DFT results

| Formula | Space group | Case | Method | Volume [Å³/atom] | measured |
|---|---|---|---|---|---|
| In2GaAl2P5 | R3m | +0.5% biaxial strain in the (10-10) plane | PET-MAD-S 1.6+D3(BJ) (machine-learned potential) | 22 | - |
| Ge2N2O | Cmc21 | - | PBEsol | 14 | volume 13.68 Å³/atom (diffraction) |
| Si4GeSn3 | R3m, No. 160 | - | PBEsol | 25 | - |
| NbMoO5 | Amm2 | - | PET-OMat-S (machine-learned potential) | 14 | - |